According to MACE-MPA-0 (machine-learned potential), PtNb₇ in P4/mmm (remark: without LO-TO splitting) has a highest Γ-point phonon frequency of 216 cm⁻¹. At the RS-DDH level, lead zirconate in P2₁/m shows a theoretical band gap of 4.13 eV. According to HSE06 hybrid DFT, Sn₂PdBa in R-3m has a theoretical band gap of 0.00 eV. At the r2SCAN meta-GGA level, SrGeCl₆ in Fm-3m shows a density ρ of 2.234 g/cm^3, an average nearest-neighbor distance of 2.371 Å, a lattice parameter along the a axis of 10.35 Å and an average distance from the Cl site to the atoms in its nearest-neighbour shell of 2.299 Å. At the HSE06 hybrid DFT level, NiCo₂W in P4/mmm (remark: doubtful: it includes the strain energy of another functional's geometry) shows a formation energy per atom of 0.45 eV atom⁻¹. When unstrained HgS (P3121) is measured, the highest zone-centre phonon is 342 cm⁻¹ (Raman and infrared spectroscopy). At the PET-OMAD-S+D3(BJ) (machine-learned potential) level, cinnabar (mercury sulfide) in P3₂21 (+2% isotropic strain within the (0001) plane) (remark: without LO-TO splitting) shows a highest Γ-point phonon frequency of 327 cm⁻¹. According to HSE06 hybrid DFT, Mg₂SrH₆ in P-31m (remark: doubtful) has a hole conductivity effective mass (directional harmonic mean) of 0.893 m₀. According to DFT (PBEsol), IrMo₃ in Pm-3n (P = 5 GPa) has a density of states within about 0.2 eV of the Fermi energy of 1.083 states/eV per atom. According to HSE06 hybrid DFT, aluminum in P6/mmm has a density of states within about 0.2 eV of the Fermi energy of 0.429 states/eV per atom and a mean Fermi speed of 13.76 10⁵ m/s. At the SevenNet-0 (machine-learned potential) level, Y3AlSb4 in R3m (remark: without LO-TO splitting) shows a highest Γ-point phonon frequency of 241 cm⁻¹. According to optB86b-vdW, Ti₂ZrHfN₄ in Pmm2 has a theoretical band gap of 0.00 eV. According to DFT (PBEsol), AuLaO₂ in R-3m (+0.5% isotropic strain within the (0001) plane) has a softest optical mode frequency at q = 0 (negative if unstable) of 82.41 cm⁻¹.